First-principles data

With r²SCAN, we obtain for orthorhombic AlTi₂O₅ in Cmcm a theoretical density of 3.89 g/cc, an energy relative to competing phases of 27 meV atom⁻¹ and a cohesive energy E_c of 6.64 eV/atom.
With PBEsol+DMFT at 600 K with U = 7 eV, paramagnetic, we obtain for pyrochlore Y₂Ru₂O₇ (u: 7.0, double counting: following, kelvin: 600) a band gap of the paramagnetic state from DMFT of 0.0 eV, a DMFT long-time local moment along one axis in the paramagnetic state, maximum over sites of 1.76 Bohr magnetons and a maximum root-mean-square z component of the instantaneous local moment in DMFT of 2.11 Bohr magnetons.
Calculations on triclinic CuNb₈Mo₃O₃₀(O₂) in P1 with r²SCAN (remark: the magnetic order is undecided) yield a magnetic moment per atom of 0.0 Bohr magnetons per atom.
Calculations on La12Ni6Al in Im-3 with r²SCAN yield a theoretical density of 6.44 g/cc, an energy relative to competing phases of 5 meV atom⁻¹, a cohesive energy E_c of 4.39 eV/atom and a density of states at the Fermi level of 0.95 per eV per atom.
Calculations on trigonal CsFeMo₂O₈ in P-3m1 with r²SCAN+U yield an energy to create one oxygen vacancy on a crystal facet of 3.25 eV.
Calculations on tetragonal SrMg₄Ag₂ in I4/mmm with r²SCAN yield a V/N of 23 Å³/atom.
With r²SCAN, we obtain for a neutral vacancy on the nickel sublattice in cubic NiCd in Fd-3m a change in net magnetic moment per vacancy of -2.18 Bohr magnetons.
With r²SCAN+rVV10, we obtain for orthorhombic CrSI in Pmmn (remark: the magnetic order is undecided) a magnetic moment per atom of 1.0 Bohr magnetons per atom.
With r²SCAN+rVV10, we obtain for YCl in R-3m an interlayer sliding barrier of 1.08 meV Å⁻² and an energy barrier for interlayer sliding at the more resistant gap if two exist of 1.08 meV Å⁻².
With r²SCAN, we obtain for L12 ScGa₃ a crystal elongation from the Wulff construction of 1, a flatness of the equilibrium crystal habit of 1, a percentage of total facet area from the dominant form in the equilibrium morphology of 81 %, a surface energy weighted by Wulff facet area fractions of 0.876 J m-2, a ΔE_f (5 nm particle) of -0.391 eV/atom and a sphericity of the Wulff shape of 0.90.
With the study of doping limits (r²SCAN, against HSE06's band edges), we obtain for MoO3 in Pbcn an E_CBM − E_pin for n-type doping of -0.30 eV.
With r²SCAN+rVV10, we obtain for orthorhombic Hg₂BeTe₃ in Cmc2₁ a V/N of 30 Å³/atom.
With HSE06 with spin-orbit coupling where it matters, at 300 K, we obtain for rhombohedral BaSrO₂ in R-3m a conduction-band DOS effective mass from HSE06 of 1.20 m_e.
Calculations on orthorhombic MgCuAl₃ in Pnma with r²SCAN+rVV10 yield a V/N of 17 Å³/atom.
With r²SCAN+rVV10, we obtain for triclinic TiGa₃₁Sb₂₄As₈ in P1 (remark: the magnetic order is undecided) a max. atomic moment of 0.81 Bohr magnetons, a magnetization of 0.01 T and a magnetic energy difference ΔE = E_other − E_FM (lowest-energy other order) of 0.0 meV per magnetic atom.
With r²SCAN+U, we obtain for Ni5(SeO3)4Br2 in P-1 a theoretical density of 4.72 g/cc and an energy relative to competing phases of 0 meV atom⁻¹.
When C5N6 (P3221) is measured, the volume is 14.31 Å³/atom (150 K, diffraction). With r²SCAN, we obtain for C5N6 in P3221 a V/N of 15 Å³/atom.
Calculations on monoclinic Ag₂ZrF₇ in C2/c with HSE06 yield a theoretical band gap of 0.8 eV.
With r²SCAN, we obtain for Rb2TiP2 in Ibam a CB to CB+1 separation ΔE at the CBM k-point of 0.07 eV, a closest approach in energy of the top valence band to the next lower band around the VBM of 0.81 eV, a smallest principal effective mass of holes of 0.18 m_e, a hole effective mass in the heaviest direction of 5.55 m_e, a splitting between the spin-up and spin-down valence band maxima of 0.00 eV and an energy separation to the next band at the valence band maximum of 0.89 eV.
With DD-RSH-CAM with spin-orbit coupling, we obtain for triclinic Tl₂CN₂ in P-1 a theoretical difference between the lowest direct and fundamental band gaps (E_dir − E_g) in DD-RSH-CAM of 0.27 eV.
As measured, Hf2SnC (P63/mmc) has a Young's modulus of 237 GPa (211 MAX phase). With r²SCAN, we obtain for Hf₂SnC MAX phase an elastic shear modulus of 94 GPa and a Young's modulus (Y) of 232 GPa.
Calculations on Hf5NiPb3 in P63/mcm with r²SCAN+rVV10 yield a theoretical density of 13.93 g/cc, an energy relative to competing phases of 7 meV atom⁻¹, a cohesive energy E_c of 5.53 eV/atom and a density of states at the Fermi level of 0.79 per eV per atom.
Experimentally, Co3S4 (Fd-3m) has a volume of 14.91 Å³/atom (diffraction). Calculations on cubic Co₃S₄ in Fd-3m with r²SCAN yield a V/N of 15 Å³/atom.
Calculations on triclinic Hg₈Zn₃RuTe₁₂(0 1 1) in P1 with r²SCAN+rVV10 yield a surface energy of 0.3 J m-2.